First-principles data

formula	space group	system	method	remark	result	measured
lithium cadmium lead bromide Li2CdPbBr6	R3, no. 146	-	DFT (PBEsol)	-	bulk modulus 25 GPa	-
zinc rhenium oxide ZnReO3	R-3, no. 148	-	AM05	-	mean electron effective mass 1.34 electron masses	-
B19 TiPt	-	-	hybrid DFT (HSE06)	-	volume 15.3 Å³ per atom	TiPt (Pm-3m): volume = 16.26 Å³/atom (diffraction)
niobium molybdenum oxide Nb2MoO8	P1, no. 1	under biaxial strain of +0.8% in the (001) plane	hybrid DFT (HSE06)	-	calculated band gap 3.38 eV	-
cadmium lutetium nitride CdLu3N	Pm-3m, no. 221	-	hybrid DFT (HSE06)	without LO-TO splitting	highest zone-center phonon frequency 372 cm⁻¹	-
dicopper tin trisulfide (Cu2SnS3)	Imm2, no. 44	under biaxial strain of -2% in the (001) plane	DFT (PBEsol)	without LO-TO splitting	highest zone-center phonon frequency 349 cm⁻¹	-
Mg-Pt-Cu-Ga compound MgPtCuGa	F-43m, no. 216	-	MACE-MPA-0 (machine-learned potential)	without LO-TO splitting	highest zone-center phonon frequency 273 cm⁻¹	-
lithium indium telluride (LiInTe2)	P-3m1, no. 164	uniaxial [11-20] strain of +0.75%	MS1	-	calculated smallest direct gap 1.103 eV	unstrained LiInTe2 (chalcopyrite, I-42d): band gap = 1.46 eV
K2AlInO4	P2/m	-	TASK	doubtful	hole mass (harmonic mean over directions) 1.534 m_e	-
lithium hafnium nitride LiHf2N3	P-3m1, no. 164	-	DFT (PBEsol)	-	volume 11.4 Å³ per atom	-
MnRhPtGa	F-43m	-	PET-OMat-S (machine-learned potential)	-	lowest optical phonon at the zone centre (negative if imaginary) 123.8 cm⁻¹	-
sodium lanthanum osmium hydride NaLaOsH6	F-43m, no. 216	-	r2SCAN+rVV10+SOC	-	volume 10.8 Å³ per atom	-
tantalum chromium nitride TaCr2N	Cmmm, no. 65	-	DFT (r2SCAN)	-	density of states within about 0.2 eV of the Fermi level 0.670 states/eV per atom; mean Fermi velocity 3.306 10⁵ m/s	-
SrLaCu2Sb2	P-3m1	-	OFR2	-	density of states within about 0.2 eV of the Fermi level 0.362 states/eV per atom	-
Mg4InGaP2N8	Pm, no. 6	-	MACE-MPA-0 (machine-learned potential)	-	volume 11.7 Å³ per atom	-
SrSn5Te6	C2/m	-	DFT (r2SCAN)	-	calculated band gap 0.59 eV	-
Mn-Ir compound Mn3Ir	Pm-3m, no. 221	-	HISS	-	density of states within about 0.2 eV of the Fermi level 0.587 states/eV per atom; spin polarisation near the Fermi level -30.35 %; largest spin moment on one atom 3.813 μB	Mn3Ir (L12 (AuCu3 type), Pm-3m): ordered moment = 2.6 μB (for Mn)
Ti6GaSn2	P-62m	-	hybrid DFT (HSE06)	-	calculated band gap 0.00 eV	-
Mg-Pd compound Mg2Pd	I4/mmm, no. 139	at the lattice parameters of Ti2Pd	DFT (PBEsol)	-	lowest optical phonon at the zone centre (negative if imaginary) 212.0 cm⁻¹; resistivity from phonons at 300 K (in the basal plane) 3.950 μΩ cm; resistivity from phonons at 300 K (along c) 4.702 μΩ cm; electron-phonon coupling constant λ 0.177; electrons' mean free path at 300 K 25.49 nm	-
sodium aluminum lead oxide NaAlPb2O6	R3, no. 146	-	MS-PBEl	-	volume 12.6 Å³ per atom	-
Sn3Se4Te2	P3m1, no. 156	-	r2SCAN+D3(BJ)-ATM+SOC	-	volume 28.6 Å³ per atom	-
AgIn2NiBiSb	C2, no. 5	under 4 GPa	DFT (r2SCAN)	-	volume 20.9 Å³ per atom	-
Ta5Mo	P-3m1	-	hybrid DFT (HSE06)	-	density of states within about 0.2 eV of the Fermi level 0.802 states/eV per atom; shear modulus (Hill average) 71.31 GPa; Young's modulus (Hill average) 192.5 GPa; elastic constant C11 303.2 GPa; elastic constant C12 179.6 GPa; elastic constant C13 164.2 GPa	-
scandium lead tin oxide Sc2PbSnO6	R3, no. 146	-	SG4	-	elastic Debye temperature 426.2 K	-
hafnium tin oxide HfSnO4	C2/c, no. 15	under biaxial strain of -0.75% in the (100) plane	DFT (r2SCAN)	-	lowest optical phonon at the zone centre (negative if imaginary) 118.6 cm⁻¹; mean electronic relative permittivity 4.523; long-wavelength refractive index (mean over directions) 2.127	-
K2MgZnSTe2	Cm	-	DFT (r2SCAN)	without LO-TO splitting	highest zone-center phonon frequency 392 cm⁻¹	-
gallium aluminum phosphide Ga3AlP4	P-4m2, no. 115	-	DFT (PBEsol)	-	volume 20.2 Å³ per atom	-
La4SeO3	Pm-3m, no. 221	-	optPBE-vdW	-	density of states within about 0.4 eV of the Fermi level 0.577 states/eV per atom; shear modulus (Hill average) 52.52 GPa; Young's modulus (Hill average) 133.6 GPa; highest zone-centre vibration of the computed cell 302.1 cm⁻¹; energy of mixing from LaSe and LaO in the Fm-3m structure 334.6 meV/atom; Poisson's ratio (Hill average) 0.272	-
YLuPBiO8	I-4m2, no. 119	-	SevenNet-0+D3(BJ) (machine-learned potential)	-	formation energy -2.51 eV per atom	-
AuIn2SnBi	P3m1	-	DFT (r2SCAN)	-	lattice constant a 4.541 Å; lattice constant c 7.662 Å; density 9.156 g/cm³; mean distance to the nearest neighbour 2.873 Å	-
CsSrH2F	P4/mmm, no. 123	at the lattice parameters of CsCaH2F	DFT (r2SCAN)	without LO-TO splitting	highest zone-center phonon frequency 1312 cm⁻¹	-
calcium palladium selenide Ca2PdSe	R-3m, no. 166	-	DFT-LDA	doubtful: it includes the strain energy of another functional's geometry	formation energy -1.17 eV per atom	-